B4 magnesia, -2.4% strain applied along the [11̄00] axis
functional: PBE
volume: 12.1 Å³ per atom
experiment: unstrained MgO (Fm-3m): volume = 9.44 Å³/atom (diffraction)

rocksalt strontium selenide in Fm3̄m, +2.4% strain applied along the [001] axis
functional: PBE+D3(BJ)
volume: 30.4 Å³ per atom
experiment: unstrained SrSe (Fm-3m): volume = 30.23 Å³/atom (diffraction)

Sn3GeO8 in Cmmm
functional: PBE
volume: 11.9 Å³ per atom

InB3N4 in P-6m2
functional: PET-OMat-S (machine-learned potential)
volume: 10.7 Å³ per atom

ordered TaAs₁.₅P₀.₅ in Cm
functional: PET-OMat-S (machine-learned potential)
volume: 17.9 Å³ per atom

SnGe in R-3m
functional: MACE-MPA-0 (machine-learned potential)
volume: 28.9 Å³ per atom

ilmenite-type manganese metastannate in R3̄
functional: rigid-ion Morse (force field)
volume: 12.2 Å³ per atom
experiment: volume = 12.02 Å³/atom (diffraction)

W (tungsten)
functional: r²SCAN
volume: 16.0 Å³ per atom
experiment: volume = 15.85 Å³/atom (298 K, diffraction)

HfZr₂Ni₃Al₃ in Amm2, under biaxial strain of +4.5% in the (001) plane
functional: PBE
volume: 16.7 Å³ per atom

ordered Cd₀.₇₅Zn₀.₂₅Se in Cmmm
functional: PET-OMat-S (machine-learned potential)
volume: 23.2 Å³ per atom

HfPtS₄ in P2/m
functional: SevenNet-l3i5+D3(BJ) (machine-learned potential)
volume: 19.4 Å³ per atom

PdNiGe₂ in Pmn2₁, under biaxial strain of +1.2% in the (001) plane
functional: SevenNet-0 (machine-learned potential)
volume: 15.1 Å³ per atom

FeNiSi₂ in P2₁, under biaxial strain of -4.5% in the (001) plane
functional: PBE
volume: 10.6 Å³ per atom

ZnSnN2 in Cm
functional: PET-OMat-S (machine-learned potential)
volume: 14.0 Å³ per atom

PbSi₂CGe₂ in P3m1
functional: PBEsol
volume: 20.2 Å³ per atom

cubic perovskite cesium lead trifluoride, under biaxial strain of -0.75% in the (001) plane
functional: MACE-MPA-0 (machine-learned potential)
volume: 23.4 Å³ per atom
experiment: unstrained CsPbF3 (Pm-3m): volume = 22.12 Å³/atom (diffraction)